Computed values

## In4N2PAs (P-42m)
LDA results
volume: 20 Å³/atom

## La5Cu (P4/mmm, No. 123)
AM05 results
volume: 31 Å³/atom

## ordered CdSe0.75Te0.25 (Cmmm, No. 65)
PBEsol results
volume: 23 Å³/atom

## ZnO (I4/m, No. 87)
SevenNet-l3i5 (machine-learned potential) results
volume: 15 Å³/atom
experiment: ZnO (P63mc): volume 11.90 Å³/atom (298 K, diffraction)

## ordered Ga0.5Al0.5P (P-4m2, No. 115), +1.5% [100] uniaxial strain
PBEsol+D3(BJ) results
volume: 20 Å³/atom

## MoGeSi (Cmmm, No. 65)
MS0 results
volume: 14 Å³/atom

## In3GaAs2NSb (Cm, No. 8)
PBEsol results
volume: 25 Å³/atom

## CuAl2-type Ta2Ni, biaxial ε∥ = +1.5%, (001) plane
HSE06 results
volume: 16 Å³/atom
experiment: unstrained Ta2Ni (I4/mcm): volume 15.55 Å³/atom (diffraction)

## BaAl2ZrO6 (P-3m1, No. 164)
PBEsol results
volume: 13 Å³/atom

## Ba5In (P4/mmm)
r²SCAN results
volume: 57 Å³/atom

## Y2Ir2Cu (Immm, No. 71), -1.5% [010] uniaxial strain
r2SCAN+SOC results
volume: 19 Å³/atom

## 1T-PtS2
rVV10 results
volume: 19 Å³/atom
experiment: volume 18.26 Å³/atom (diffraction)